Compound	Space group	Case	experiment	Theory	Remark	Result
AlGa5Se3S3	-	neutral Se on the Ga site (next to 1 Al, 2 S and 1 Se) in a sheet, cell size N_atoms = 36	-	PBEsol	doubtful	ionization energy 5.63 eV
TiS2	P-3m1	-	formation enthalpy -407 kJ/mol, or -1.406 eV/atom (powder, thermochemical tables of Kubaschewski et al.)	r2SCAN	doubtful: it includes the strain energy of another functional's geometry	energy of formation -1.49 eV/atom
Cs4SnS4 (cesium tin sulfide)	P-43m	N replacing S, 1-in-16 replacement	-	WC	-	net spin moment of the cell 1 μB; largest spin moment on one atom 0.816 μB
blue gold (AuIn2)	-	(111) surface, 7.5 Å thick film	bulk AuIn2 (Fm-3m): band gap 0 eV (a metal, no gap)	PBE	-	calculated band gap 0.00 eV
SnGeBi4Se8	Cm	sheet, 1 layer	-	PBE+D3(BJ)	-	energy of formation -0.31 eV/atom
Mg2Cu2SnSb	Pmn21	(100) surface, 4.3 Å film	-	PBEsol	-	density of states within about 0.2 eV of the Fermi level 0.366 states/eV per atom
half-Heusler LiZnN (110) surface	-	5.2 Å thick film	-	HSE06@PBE	-	ionization energy 4.96 eV
Sb2S3	R-3m	-	Sb2S3 (black, Pnma): density 4.64 g/cm³ (298 K)	PBE+D3(BJ)	-	lattice constant a 3.880 Å; lattice constant c 27.16 Å; density 4.779 g/cm³; mean distance to the nearest neighbour 2.705 Å; mean spacing of the layers 9.055 Å